When TiMo₃Se₄Te₄ in P3m1 is calculated with PBE+D3(BJ), the lattice parameter along the a axis is 3.408 Å, the c-axis length is 26.30 Å, the calculated density is 7.294 g/cm³, the mean nearest-neighbor separation is 2.612 Å, the shortest Se nearest-neighbour distance is 2.509 Å and the longest Se bond length in the first coordination shell is 2.556 Å.

When RuNi3Si4 in Pm (+0.5% biaxial strain in the (001) plane) is calculated with DFT (PBE), the lattice parameter along the a axis is 5.475 Å, the lattice constant b is 3.084 Å, the c-axis length is 6.008 Å, the calculated density is 6.376 g/cm³, the mean nearest-neighbor separation is 2.327 Å and the shortest Si nearest-neighbour distance is 2.304 Å.

When GeSi₄C₅ in Cm (+1.5% biaxial strain in the (100) plane) is calculated with DFT (r2SCAN), the lattice parameter along the a axis is 16.44 Å, the lattice constant b is 3.122 Å, the c-axis length is 4.536 Å, the calculated density is 3.635 g/cm³, the mean nearest-neighbor separation is 1.827 Å and the shortest Ge nearest-neighbour distance is 1.961 Å.

When Zr2Fe3Ni in P63/mmc is calculated with DFT (PBE), the lattice parameter along the a axis is 4.879 Å and the c-axis length is 16.49 Å.

When CoCu₃ in Pmmm (+1% biaxial strain in the (001) plane) is calculated with DFT (PBEsol), the lattice parameter along the a axis is 2.479 Å, the lattice constant b is 3.635 Å, the c-axis length is 4.995 Å, the calculated density is 9.208 g/cm³, the mean nearest-neighbor separation is 2.471 Å and the shortest Cu nearest-neighbour distance is 2.464 Å.

When Ge2C3 in R3m (-3% biaxial strain in the (0001) plane) is calculated with rVV10, the lattice parameter along the a axis is 2.835 Å, the c-axis length is 47.58 Å, the calculated density is 5.452 g/cm³, the mean nearest-neighbor separation is 1.794 Å, the shortest Ge nearest-neighbour distance is 1.854 Å and the longest Ge bond length in the first coordination shell is 2.549 Å.

We ran DFT (PBE) on TaSiC₂ in P3m1 and found that its lattice parameter along the a axis is 3.220 Å, its c-axis length is 5.556 Å, its calculated density is 7.757 g/cm³, its mean nearest-neighbor separation is 1.970 Å, its shortest Ta nearest-neighbour distance is 2.060 Å and its longest Ta bond length in the first coordination shell is 2.179 Å.

We ran DFT (PBEsol) on MgZn₅O₆ in P3m1 (+1% biaxial strain in the (0001) plane) and found that its lattice parameter along the a axis is 3.279 Å, its c-axis length is 15.43 Å, its calculated density is 5.169 g/cm³, its mean nearest-neighbor separation is 1.981 Å, its shortest O nearest-neighbour distance is 1.971 Å and its longest O bond length in the first coordination shell is 1.991 Å.

When CsCl-type sodium chloride is calculated with DFT (PBE), the lattice parameter along the a axis is 3.505 Å, the calculated density is 2.254 g/cm³ and the mean nearest-neighbor separation is 3.035 Å. Experiment gives NaCl (halite, Fm-3m) a density of 2.165 g/cm³ (298 K).

When YSc4In3N8 in Pm (-1% biaxial strain in the (001) plane) is calculated with DFT (PBEsol), the lattice parameter along the a axis is 5.574 Å, the lattice constant b is 3.224 Å, the c-axis length is 10.78 Å, the calculated density is 6.301 g/cm³, the mean nearest-neighbor separation is 2.249 Å and the shortest In nearest-neighbour distance is 2.271 Å.

We ran DFT (PBEsol) on HfAuTeSe in R3m (at 8 GPa) and found that its lattice parameter along the a axis is 3.525 Å, its c-axis length is 22.71 Å, its calculated density is 11.87 g/cm³, its mean nearest-neighbor separation is 2.728 Å and its average Au-site bond length (6 nearest neighbors) is 2.821 Å.

When Gd₂AsP₅ in C2/m is calculated with PBE+U, the lattice parameter along the a axis is 11.00 Å, the lattice constant b is 7.472 Å, the c-axis length is 7.977 Å and the conventional unit cell angle β is 104.2 deg.

When Ba2PbSnO6 in P4/mmm (-3% biaxial strain in the (001) plane) is calculated with DFT (PBE), the lattice parameter along the a axis is 4.146 Å, the c-axis length is 8.713 Å, the calculated density is 7.725 g/cm³, the mean nearest-neighbor separation is 2.249 Å, the shortest Sn nearest-neighbour distance is 2.073 Å and the longest Sn bond length in the first coordination shell is 2.098 Å.

When Sn₂GeSiO₈ in Cmmm is calculated with DFT (PBEsol), the lattice parameter along the a axis is 6.362 Å, the lattice constant b is 6.491 Å, the c-axis length is 6.021 Å, the calculated density is 6.226 g/cm³, the mean nearest-neighbor separation is 1.865 Å and the shortest O nearest-neighbour distance is 1.787 Å.

When LaAlGe (lanthanum aluminum germanide) in I4₁md (-0.75% uniaxial strain along [110]) is calculated with DFT (PBE), the lattice parameter along the a axis is 4.357 Å, the c-axis length is 14.92 Å, the calculated density is 5.592 g/cm³, the mean nearest-neighbor separation is 2.757 Å, the shortest Al nearest-neighbour distance is 2.485 Å and the longest Al bond length in the first coordination shell is 2.510 Å. When unstrained LaAlGe (tetragonal, ordered alpha-ThSi2 derivative, I41md) is measured, a = 4.339, c = 14.821 Å (single crystal, 300 K, powder XRD).

When CuIn₂SnO₆ in P6̄m2 (at 5 GPa) is calculated with DFT (r2SCAN), the lattice parameter along the a axis is 3.509 Å, the c-axis length is 11.45 Å, the calculated density is 6.908 g/cm³, the mean nearest-neighbor separation is 1.996 Å, the shortest Cu nearest-neighbour distance is 1.908 Å and the longest Cu bond length in the first coordination shell is 2.026 Å.

We ran PBE+U on buetschliite-type K₂MnSe₂O₆ and found that its lattice parameter along the a axis is 5.710 Å and its c-axis length is 19.06 Å. Experimentally, K2MnSe2O6 (R-3m) has a = 5.615, c = 18.667 Å (diffraction).

We ran DFT (PBE) on SnGe₃ in P4̄m2 and found that its lattice parameter along the a axis is 4.233 Å, its c-axis length is 6.012 Å, its calculated density is 5.189 g/cm³ and its mean nearest-neighbor separation is 2.567 Å.

When HfZrTi₂O₈ in Imm2 (+0.8% biaxial strain in the (001) plane) is calculated with DFT (PBEsol), the lattice parameter along the a axis is 6.720 Å, the lattice constant b is 6.733 Å, the c-axis length is 6.143 Å, the calculated density is 5.896 g/cm³, the mean nearest-neighbor separation is 1.967 Å and the shortest Hf nearest-neighbour distance is 2.067 Å.

We ran DFT (PBEsol) on Ga₃PAs₂ in P3m1 (P3m1 order with 33% unlike pairs) and found that its lattice parameter along the a axis is 3.936 Å, its c-axis length is 19.47 Å, its calculated density is 4.958 g/cm³ and its mean nearest-neighbor separation is 2.401 Å.

When BaCoGe2O6 in C2/c is calculated with PBE+U, the lattice parameter along the a axis is 10.61 Å, the lattice constant b is 9.710 Å, the c-axis length is 5.593 Å and the conventional unit cell angle β is 106.4 deg.

We ran DFT (PBE) on matlockite-type BaFCl in P4/nmm (+1.6% biaxial strain in the (001) plane) and found that its lattice parameter along the a axis is 4.498 Å, its c-axis length is 7.190 Å, its calculated density is 4.379 g/cm³, its mean nearest-neighbor separation is 2.856 Å, its shortest Ba nearest-neighbour distance is 2.680 Å and its longest Ba bond length in the first coordination shell is 2.680 Å. When unstrained BaFCl (P4/nmm) is measured, a = 4.394, c = 7.225 Å (diffraction). When unstrained BaFCl (tetragonal, P4/nmm) is measured, the density is 4.51 g/cm³ (291 K).

We ran DFT (PBEsol) on AlGa2N3 in Cmc21 (+3.6% uniaxial strain along [010]) and found that its lattice parameter along the a axis is 9.375 Å, its lattice constant b is 5.662 Å, its c-axis length is 5.092 Å, its calculated density is 5.122 g/cm³, its mean nearest-neighbor separation is 1.918 Å and its shortest N nearest-neighbour distance is 1.898 Å.

We ran DFT (PBE) on vanadium dioxide(B) in C2/m (-1% biaxial strain in the (100) plane) and found that its lattice parameter along the a axis is 12.10 Å, its lattice constant b is 3.676 Å, its c-axis length is 6.369 Å, its calculated density is 4.056 g/cm³, its mean nearest-neighbor separation is 1.807 Å and its shortest O nearest-neighbour distance is 1.694 Å. In the lab, VO2 (C2/m) shows a = 12.093, b = 3.702, c = 6.433 Å (on the paper's own axes). In the lab, unstrained VO2 (VO2(B), C2/m) shows a density of 4.05 g/cm³.